Simulation summary

| Compound | Space group | System | Functional | Remark | Calculated bandgap energy [eV] | measured |
|---|---|---|---|---|---|---|
| wurtzite ZnTe | P63mc | - | PBE | - | 1.10 | ZnTe (P63mc): band gap = 2.3 eV (nanostructure, micro-photoluminescence of single nanowires at room temperature) |
| AlGaN2 | P3m1 | - | HSE06@PBE | - | 4.21 | - |
| indium(I) iodide (InI) | Cmcm, no. 63 | - | HSE06@PBE | - | 1.72 | - |
| ordered In0.5Ga0.5 | C2/m, no. 12 | - | WC | - | 0.00 | - |
| Mg2CdPb | F-43m, no. 216 | - | PBE+D3(BJ) | - | 0.00 | - |
| CaCdF4 | R-3m, no. 166 | +0.75% (10-10) biaxial strain | HSE06@PBE | - | 6.23 | - |
| ordered Hf0.5Ti0.5VO4 | Pm, no. 6 | -2% (001) biaxial strain | PBEsol | - | 0.00 | - |
| GeSi2 | Imma, no. 74 | under 4.5 GPa | PBE0@PBE | - | 1.56 | - |
| WRuIrCo | Pmmm, no. 47 | - | PBE | - | 0.00 | - |
| PNbC2 | P63mc, no. 186 | - | vdW-DF-cx | - | 0.00 | - |
| ordered In0.5Al1.5O3 | R3, no. 146 | - | WC | - | 3.64 | - |
| ordered W0.5Mo0.5S0.5Se1.5 | P3m1, no. 156 | - | HSE06@PBE | - | 0.93 | - |
| ordered GeS0.25Te0.75 | Pm, no. 6 | +2% uniaxial strain parallel to [001] | GW (G0W0 from PBE) | doubtful: the step to a band edge, which was taken from another method's bands, may not hold here | 0.35 | - |
| ZrO2 | Pca21 | - | HSE06@PBE | - | 5.89 | ZrO2 (phase not stated): band gap = 5.8 eV (gate oxide) |
| titanium dioxide (TiO2) | P42/nmc, no. 137 | fixed ZrO2 cell | GW (G0W0 from PBE) | - | 2.85 | TiO2 (TiO2(B)): band gap = 3.0 eV (n-type) |
| Al5Co2MnNi2 | P4/mmm | - | PBEsol | - | 0.00 | - |
| Sn2BiTaO6 | Pmm2, no. 25 | - | rev-vdW-DF2 | - | 1.59 | - |
| ordered Ti0.25Hf0.75Se0.5Te1.5 | P3m1, no. 156 | - | rev-vdW-DF2 | - | 0.00 | - |
| BCT-zinc oxide | - | +2% uniaxial strain parallel to [001] | RPBE | - | 1.13 | unstrained ZnO (P63mc): band gap = 3.2 eV (300 K) |
| Ni3Ga | Pm-3m, no. 221 | - | RPBE | - | 0.00 | band gap = 0 eV (Cu3Au type, a metal, no gap) |
| cubic strontium titanate | Pm-3m, no. 221 | - | GW (G0W0 from PBE) | - | 3.31 | band gap = 3.3 eV (perovskite) |
| Sr2GaAsN4 | P4mm | - | PBEsol | - | 0.00 | - |
| BAlN2 | P3m1, no. 156 | - | PW91 | - | 3.99 | - |
| indium oxide (In2O3) | C2/m, no. 12 | -0.5% uniaxial strain parallel to [001] | PBEsol | - | 0.85 | unstrained In2O3 (Ia-3): band gap = 2.8 eV (indirect) |
| HfTi2VO8 | Pm, no. 6 | +1.6% uniaxial strain parallel to [100] | BLYP | - | 0.27 | - |
| orthorhombic lanthanum manganite | - | +1.6% (001) biaxial strain, out-of-plane dimension fixed | r2SCAN | - | 0.00 | unstrained LaMnO3 (perovskite, Pnma): band gap = 1.1 eV (optical measurements) |
| TaVN2 | P-6 | - | rev-vdW-DF2 | - | 0.00 | - |
| Ti3SiO8 | C2/m, no. 12 | -0.8% (001) biaxial strain | PBE | - | 1.48 | - |
| ordered CsPbI1.5Br1.5 | Pmm2, no. 25 | - | HSE06@PBE | - | 1.90 | CsPbI1.5Br1.5 (alloy, Pnma): band gap = 2.17 eV (film, 295 K, optical absorption) |
| ordered AlP0.25As0.75 | Pmm2, no. 25 | +2% (001) biaxial strain | PBEsol | - | 1.14 | - |
| ordered InSe0.5S0.5 | P3m1, no. 156 | under 4.5 GPa | r2SCAN+rVV10 | - | 1.14 | - |
| MgZn5Se6 | P3m1 | +0.8% biaxial strain in the (10-10) plane | HSE06@PBE | - | 2.54 | - |